First-principles data

Sm₈Si₄O₁₄Te₅Se [I4₁/amd] by the Hubbard-I limit (on PBEsol, with multiplets scaled to measurement) → Hubbard-I f-ion valence 3, Hubbard-I charge-transfer energy ΔCT (filled bands → f shell) 2.2 eV